| formula | space group | system | theory | remark | result | experiment |
|---|---|---|---|---|---|---|
| Nb | Cccm | - | r2SCAN | - | DOS within ~0.2 eV of EF 0.977 states/eV per atom | - |
| bismuth diselenide | C2/m | - | HSE06+D3 | - | calculated band gap 1.3 eV | - |
| IrGe | Pnma | - | LDA | - | atomic volume 15 Å^3/atom | volume 15.37 Å³/atom (diffraction) |
| GdKS2 | R-3m | - | MS1 | doubtful: it includes the strain energy of another functional's geometry | ΔEf -2.0 eV atom⁻¹ | - |
| ordered Sr3Sn0.5Si0.5O | P4/mmm | fixed Ca6SnSiO2 cell | HSE06 | - | calculated band gap 0.0 eV | - |
| SrPdCuZn | R3m | - | PBEsol+SOC | - | DOS within ~0.2 eV of EF 0.415 states/eV per atom | - |
| ordered PbS0.2Te0.8 | R-3m | +1.5% (11-20) biaxial strain | r2SCAN | - | atomic volume 34 Å^3/atom | - |
| TiSeS4 | P2/m | -1.2% (100) biaxial strain | r2SCAN0 | - | calculated band gap 1.6 eV | - |
| Ni2AuSn | F-43m | - | WC | - | DOS within ~0.2 eV of EF 0.608 states/eV per atom; mean carrier speed at the Fermi energy 5.922 10⁵ m/s | - |
| Y2NBi | P4/nmm | - | rMS-RPBEl | doubtful: it includes the strain energy of another functional's geometry | ΔEf -1.3 eV atom⁻¹ | - |
| ordered Cd0.5Zn0.5S | P-4m2 | -1.6% (110) biaxial strain | PBEsol | - | atomic volume 22 Å^3/atom | - |
| Ca5B3O9F | Cm | shear strain of +2.25% between the [100] and [010] directions | PBEsol | doubtful | hole effective mass (harmonic mean over directions) 2.898 mₑ | - |
| ZrVI6 | P-31m | - | HSE06+D3(BJ) | - | calculated band gap 1.6 eV | - |
| BeCu2SiS4 | I-4 | - | LDA | - | relative energy vs. I-42m ordering -32.40 meV atom⁻¹ | - |
| Cr5Co | Cmmm | - | PET-OMat-S (machine-learned potential) | - | ΔEf 0.1 eV atom⁻¹ | - |
| CaCdAl4Ge2 | R-3m | - | r2SCAN | - | ΔEf -0.2 eV atom⁻¹ | - |